First-principles data

Q: What does hybrid DFT (HSE06) give for SrV2PdO8 (P-3, trigonal)?
A: The calculated direct gap Eg,dir is 3.527 eV.

Task: estimate the DFT (r2SCAN) result for ordered Cs0.5Rb1.5KAs (P3m1, trigonal) (at 3 gigapascals).
Answer: calculated direct gap Eg,dir 0.760 eV

Q: What does mBEEF give for MgAg2GeS4 (P-42m, tetragonal)?
A: The calculated direct gap Eg,dir is 1.258 eV.

Q: What does HISS+SOC give for Ba4PbO5 (I4, tetragonal) (biaxial ε∥ = +1%, (001) plane)?
A: The calculated direct gap Eg,dir is 4.128 eV.

Q: What does DFT-PBEsol give for ordered Ta0.5Nb0.5PO5 (Amm2, orthorhombic)?
A: The calculated direct gap Eg,dir is 2.917 eV.

Q: What does DFT-PBEsol give for La2SeO5 (Aem2, orthorhombic) (at 4 gigapascals)?
A: The calculated direct gap Eg,dir is 3.187 eV.

Q: What does DFT (r2SCAN) give for LiScTe2 (R-3m, rhombohedral)?
A: The calculated direct gap Eg,dir is 1.499 eV.

Q: What does hybrid DFT (HSE06) give for diindium trioxide (In2O3) (P63/mmc, hexagonal)?
A: The calculated direct gap Eg,dir is 2.651 eV.
When In2O3 (cubic bixbyite, Ia-3) is measured, the band gap is 2.9 eV.

Q: What does TASK give for Ag2InGaSe2Te2 (C2) (+2% biaxial strain in the (001) plane)?
A: The calculated direct gap Eg,dir is 1.103 eV.

Q: What does QSGW give for HgInPTe (R3m, rhombohedral) (in the HgInPSe lattice)?
A: The calculated direct gap Eg,dir is 0.809 eV.

Q: What does DFT-PBEsol give for ordered InTe0.5S0.5 (Pmn21, orthorhombic) (+2% axial strain in the [001] direction) (remark: doubtful: it relaxed to a cell whose proportions differ from the given one's by over 8%)?
A: The calculated direct gap Eg,dir is 0.998 eV.

Task: estimate the DFT (LDA) result for ordered Ba0.25Ca0.75Te (P4/mmm, tetragonal).
Answer: calculated direct gap Eg,dir 1.156 eV

Q: What does r2SCAN+D3(BJ)-ATM give for Ba2Y2O5 (C2/m, monoclinic) (-1.5% axial strain in the [100] direction)?
A: The calculated direct gap Eg,dir is 3.431 eV.

Task: estimate the vdW-DF2 result for GaBNP (Pmc21) (on the lattice of AlBNP).
Answer: calculated direct gap Eg,dir 0.415 eV

Task: estimate the hybrid DFT (HSE06) result for yttrium oxytelluride (Y2O2Te) (I4/mmm, tetragonal) (in the La2O2Te lattice).
Answer: calculated direct gap Eg,dir 2.590 eV

Q: What does DFT (r2SCAN) give for Zn2HfO4 (C2/m, monoclinic) (biaxial ε∥ = +1%, (010) plane)?
A: The calculated direct gap Eg,dir is 3.273 eV.

Q: What does DFT (r2SCAN) give for Rb2PdTeSe (Imm2, orthorhombic)?
A: The calculated direct gap Eg,dir is 1.492 eV.

Q: What does hybrid DFT (HSE06) give for PbSbO2F (P21/m, monoclinic)?
A: The calculated direct gap Eg,dir is 3.877 eV.

Task: estimate the r2SCAN0 result for InAlSe3 (C2/m) (at 1.5 GPa).
Answer: calculated direct gap Eg,dir 2.468 eV

Q: What does PBEsol0 give for MgZrN2 (R-3m, rhombohedral) (biaxial ε∥ = -2%, (0001) plane)?
A: The calculated direct gap Eg,dir is 3.613 eV.

Task: estimate the r2SCANh result for ordered LiIn0.5Ga0.5Se2 (I-4, tetragonal) (at 8 gigapascals).
Answer: calculated direct gap Eg,dir 3.395 eV

Task: estimate the hybrid DFT (HSE06) result for molybdic anhydride (MoO3) (P63, hexagonal) (biaxial ε∥ = +2.4%, (10-10) plane).
Answer: calculated direct gap Eg,dir 3.841 eV
In experiments on MoO3 (orthorhombic alpha-MoO3, Pnma), the smallest direct gap is 3.2 eV (nanostructure, diffuse reflectance spectroscopy).

Task: estimate the GW (G0W0 from r2SCAN) result for ordered ZnGe0.5Si0.5N2 (I-42m, tetragonal) (-1% axial strain in the [001] direction).
Answer: calculated direct gap Eg,dir 3.442 eV

Task: estimate the hybrid DFT (HSE06) result for Cu2ZnHfSe4 (I-42m, tetragonal).
Answer: calculated direct gap Eg,dir 2.037 eV